Calculated properties

MACE-MPA-0 (machine-learned potential) gives TaNb2Si2 (P4/mbm, No. 127) a frequency of the lowest Γ-point optical mode (negative values denote imaginary frequencies) of 95.30 cm-1. PBE0 gives SiP (P-3m1) a computed Eg of 1.45 eV. Experimentally, SiP (Cmc21) has a band gap of 1.71 eV. DFT (PBEsol) predicts that Ag2CuIn (P4/mmm) has a near-Fermi-level density of states (DOS, window half-width ≈ 0.2 eV) of 0.288 states/eV per atom. r2SCAN meta-GGA predicts that Sc8Fe3RuPd4 (I4/mmm, No. 139) (-0.5% uniaxial strain along [001]) has a near-Fermi-level density of states (DOS, window half-width ≈ 0.4 eV) of 0.322 states/eV per atom, an energy difference ΔE with respect to the unstrained lattice of 0.292 meV atom⁻¹ and a σ_uniaxial (tensile > 0) of -0.909 GPa. r²SCAN+rVV10 predicts that Sc3CoAg2 (Cmmm, No. 65) (+2.4% biaxial strain in the (001) plane) has a cell volume per atom of 18.4 Å^3/atom. DFT (PBEsol) gives KInSe (Cmcm, No. 63) an incompressibility of 26 GPa. MACE-MPA-0 (machine-learned potential) predicts that Ca2TaZrO6 (R3, No. 146) has a cell volume per atom of 13.2 Å^3/atom. EAM (force field) gives TaAu5 (P4/mmm, No. 123) (remark: doubtful: it relaxed to a cell whose proportions differ from the given one's by over 8%) a cell volume per atom of 17.3 Å^3/atom. rVV10 gives CH6N3O4Re (P-1, No. 2) (at 2 GPa) a photon energy at which the absorption coefficient reaches 10 μm⁻¹ of 3.991 eV, a reflectance at 589 nm of 12.86 %, a refractive index at a wavelength of 589 nm of 2.118, an extinction coefficient k at 589 nm of 0.000, a refractive index at a wavelength of 193 nm of 1.843 and an extinction coefficient k at 193 nm of 1.079. r2SCAN meta-GGA predicts that SrMgZnSi2 (I-4m2, No. 119) has a lattice parameter a of 4.387 Å, a cell length c of 10.72 Å, a mass density of 3.759 g/cc and a ⟨dNN⟩ of 2.686 Å. HSE06 hybrid DFT predicts that Ni3Cu3Ga2 (Pmmm, No. 47) (remark: doubtful) has a near-Fermi-level density of states (DOS, window half-width ≈ 0.2 eV) of 0.200 states/eV per atom. LAK gives Cu3Ni (P6_3/mmc, No. 194) a near-Fermi-level density of states (DOS, window half-width ≈ 0.2 eV) of 0.453 states/eV per atom. HSE06 hybrid DFT predicts that Rb4AgI5 (Immm, No. 71) (on the lattice of Rb4KI5) has a computed Eg of 3.27 eV. vdW-DF2 predicts that Sb2TeSe2 (C2/m, No. 12) (remark: doubtful: it includes the strain energy of another functional's geometry) has a formation energy from the elements of -0.09 eV/atom. DFT-LDA gives CrW2CN2 (I4/mmm, No. 139) a computed Eg of 0.00 eV. MN12-SX predicts that GaAlS2 (I4/mcm, No. 140) has a computed lowest direct bandgap of 1.367 eV. rVV10 gives C9H8BrNS (P-1, No. 2) (remark: doubtful) an effective mass of electrons of 3.69 mₑ. PBEsol+SOC gives Mn2Co3Ga (P-3m1, No. 164) a near-Fermi-level density of states (DOS, window half-width ≈ 0.4 eV) of 0.723 states/eV per atom, a highest spin moment of any atom of 2.650 Bohr magnetons and a maximum on-site orbital magnetic moment (absolute value) of 0.032 Bohr magnetons. WC gives HgTe (P63/mmc) a near-Fermi-level density of states (DOS, window half-width ≈ 0.2 eV) of 0.537 states/eV per atom and a mean Fermi speed of 3.365 10⁵ m/s. DFT (PBEsol) gives LiIr2AgO6 (R3) (+2% uniaxial strain along [11-20], other dimensions held) a ⟨dNN⟩ of 1.995 Å, a minimum first-shell distance around O of 1.967 Å and a maximum distance from O to its first-shell neighbors of 2.122 Å. rev-vdW-DF2 predicts that ZrP2O6H2 (P-3m1, No. 164) (on the lattice of ZrP2O6F2) has an incompressibility of 26 GPa. DFT (PBEsol) predicts that Ga2SbAs (P-6m2) has a cell volume per atom of 21.1 Å^3/atom. DFT (PBEsol) predicts that Cu2In2SnSb (R3m, No. 160) (remark: doubtful) has a near-Fermi-level density of states (DOS, window half-width ≈ 0.2 eV) of 0.329 states/eV per atom. r2SCAN meta-GGA predicts that Ir5Au (Cmmm, No. 65) (-1% biaxial strain in the (100) plane) has a lattice parameter a of 3.923 Å, a length of lattice vector b of 11.66 Å, a cell length c of 3.841 Å, a mass density of 21.88 g/cc, a ⟨dNN⟩ of 2.678 Å and a minimum first-shell distance around Au of 2.745 Å. r²SCAN+D3(BJ) predicts that V2Pt2S6TeSe (P1, No. 1) (spins ferromagnetic) has a computed Eg of 0.00 eV. PET-OMat-S (machine-learned potential) predicts that Ba2YLuAu2Te6 (C2/m, No. 12) has an incompressibility of 34 GPa. DFT (PBEsol) predicts that CuFeCl3Br (P1) has a cell volume per atom of 25.8 Å^3/atom. SCAN predicts that VIr4Ge3 (I4/mmm, No. 139) has a formation energy from the elements of -0.19 eV/atom. r2SCAN meta-GGA gives Al3Te2Se2 (C2/m) (on the lattice of Sc3Te2Se2) a computed Eg of 0.00 eV. r2SCAN meta-GGA gives Cu4Ag3In3Sn2 (R3m) a formation energy from the elements of 0.07 eV/atom. PET-OMat-S (machine-learned potential) gives SnC (P-4m2, No. 115) a formation energy from the elements of 1.15 eV/atom. HSE06 hybrid DFT predicts that AuBiOSe (P4/nmm) (on the lattice of AgBiOSe) has a ⟨dNN⟩ of 2.570 Å and an avg. NN distance at the Au site (8 neighbors) of 2.811 Å.